## 3C-SiC, -1.5% uniaxial strain along [001], other dimensions held
MEAM (force field) results
remark: without LO-TO splitting
maximum zone-center phonon frequency (no LO-TO splitting): 1158 1/cm
measured: unstrained SiC (3C (zinc blende), F-43m): highest zone-centre phonon 797.5 cm⁻¹ (292 K, FTIR reflectance)

## CsPbClBr₂ [P4/mmm, no. 123]
PET-OMAD-S (machine-learned potential) results
remark: without LO-TO splitting
maximum zone-center phonon frequency (no LO-TO splitting): 157 1/cm

## HfZrVN₃ [Imm2, no. 44]
MACE-MPA-0 (machine-learned potential) results
remark: without LO-TO splitting
maximum zone-center phonon frequency (no LO-TO splitting): 750 1/cm

## Se [P3₂21, no. 154], at 4.5 GPa
HSE06 results
theoretical band gap: 0.62 eV
measured: Se (grey (trigonal), P3121) at ambient pressure: band gap 1.8 eV

## RuCu₂Al₆ [Cmcm, no. 63]
PET-MAD-S 1.6 (machine-learned potential) results
V/N: 16.2 Å³ per atom

## Hf3CrC2N2 [P4mm], +1% biaxial strain in the (001) plane, other dimensions held
PBE results
magnetic moment per atom: 0.36 Bohr magnetons per atom

## Pb2SbNbO6 [Amm2]
PBE results
harmonic average of the effective mass of holes over crystal directions: 0.475 m₀

## Y₂Ni₃AsCl [R3m, no. 160], on the lattice of Y2Ni3PCl
PBEsol results
density of states within about 0.2 eV of the Fermi energy: 0.525 states/eV per atom